compound & space group & system & lab value & theory & remark & magnetic moment per atom [μB per atom] \\
\hline
V4ZrS10 & P-3m1 & - & - & rev-vdW-DF2 & - & 0.2 \\
spinel CoCr2O4 & Fd-3m & - & saturation moment per atom 0.0257 μB (spinel, 4 K) & DFT-PBEsol & not the ground state & 1.3 \\
hexagonal MnFe6Ge & P-6m2, no. 187 & - & - & DFT-r2SCAN & - & 2.5 \\
FeNi2 & P-3m1 & - & FeNi2 (alloy, Fm-3m): saturation moment per atom 1.444 μB (2 K, SQUID) & LDA (VWN) & - & 1.2 \\
trigonal VSi7C8 & P3m1, no. 156 & - & - & DFT (LDA) & - & 0.0 \\
rhombohedral Al2VCr2N5 & R3m, no. 160 & - & - & DFT-r2SCAN & doubtful & 0.4 \\
tetragonal LaCo12 & I4/mmm, no. 139 & - & - & DFT-HSE06 & - & 1.6 \\
tetragonal HgCoC4N4Se4 & I-4, no. 82 & under biaxial strain of +1.6% in the (001) plane & - & DFT (LDA) & - & 0.2 \\
rhombohedral HfZrMoSe6 & R3, no. 146 & - & - & HSE06+D3(BJ) & - & 0.2 \\
cubic manganese aluminum & Pm-3m, no. 221 & under biaxial strain of +0.5% in the (110) plane & - & DFT-r2SCAN & - & 1.6 \\
tetragonal Y2CoPt3Si4 & P-4m2, no. 115 & - & - & r²SCAN+rVV10 & - & 0.1 \\
orthorhombic Mn3Co2PtNi2 & Fmm2, no. 42 & - & - & DFT-PBEsol & doubtful & 0.0 \\
orthorhombic FeCo5 & Cmmm, no. 65 & - & - & DFT-PBEsol & - & 1.8 \\
orthorhombic MnPtCo3Ni3 & Amm2, no. 38 & - & - & BEEF-vdW & - & 1.3 \\
CoPtCu3Al3 & P4mm & on the lattice of CoPtNi3Al3 & - & PBEsol+SOC & - & 0.0 \\
trigonal MoVSeTe3 & P3m1, no. 156 & - & - & SOGGA & - & 0.1 \\
orthorhombic lead iron tantalate & Pmm2, no. 25 & -1% uniaxial deformation along [001] & - & LAK & not the ground state & 0.5 \\
tetragonal Fe5Ga2Si & I4/mmm, no. 139 & under biaxial strain of +0.75% in the (001) plane & - & DFT-PBEsol & - & 0.3 \\
Fe5PdNi6 & Cmmm & - & - & DFT (LDA) & - & 1.4 \\
tetragonal CrPt2Cd & P4/mmm, no. 123 & +2.4% uniaxial deformation along [110] & - & DFT-HSE06 & - & 0.0 \\
orthorhombic MnGa2BiO8 & Cmmm, no. 65 & in the unit cell of MnGa2SbO8 & - & DFT-r2SCAN & - & 0.2 \\
Co3Sn2AgIn2 & R3m & on the lattice of Co3Ni2AgIn2 & - & r²SCAN+rVV10 & - & 0.2 \\
hexagonal Fe3In & P63/mmc, no. 194 & up-up-down spin configuration & - & DFT-PBEsol & - & 0.3 \\
UAuSb2 & P4/nmm & +1% biaxial strain in the (001) plane & unstrained UAuSb2 (P4/nmm): saturation moment per atom 0.2 μB (1.9 K, spontaneous magnetization) & r²SCAN+SOC & - & 0.0 \\